Formula & Space group & Case & observed & Method & Result \\
\hline
Ba2YTaF12 & C222 & -2% uniaxial strain along [010] & - & PBEsol & energy relative to the unstrained cell 0.812 meV/atom; uniaxial stress, positive in tension -0.739 GPa \\
Si2P2O & Cmc21 & - & - & PBEsol & lattice constant a 10.03 Å; lattice constant b 6.184 Å; lattice constant c 5.800 Å; density 2.477 g/cm³; mean distance to the nearest neighbour 1.888 Å \\
GeSiO$_{4}$ & Fmmm & constrained to the SnSiO$_{4}$ lattice & - & HSE06@PBE & calculated band gap 3.18 eV \\
TaWTe$_{4}$ & P$\bar{6}$m2 & -3% (0001) biaxial strain & - & rev-vdW-DF2 & density of states within about 0.2 eV of the Fermi level 0.717 states/eV per atom; mean in-plane stress, positive in tension -4.612 GPa \\
NbN & Fm$\bar{3}$m & - & volume 10.57 Å³/atom (diffraction) & PET-MAD-S 1.6 (machine-learned potential) & volume 10.8 Å³ per atom \\
MnZn$_{3}$ & P4/mmm & +0.75% (100) biaxial strain & unstrained MnZn3 (α): ordered moment 2.5 μB (for Mn, neutron diffraction) & revPBE & density of states within about 0.4 eV of the Fermi level 0.431 states/eV per atom; largest spin moment on one atom 3.118 μB \\
Sn7Si9 & R3m & -3% biaxial strain in the (0001) plane & - & GFN1-xTB (tight binding) & energy relative to the unstrained cell 13.89 meV/atom; mean in-plane stress, positive in tension -2.914 GPa \\
β-Y2Si2O7 & C2/m & +2.25% shear strain between [010] and [100] & - & SevenNet-l3i5 (machine-learned potential) & energy relative to the unstrained cell 1.038 meV/atom; shear stress 1.102 GPa \\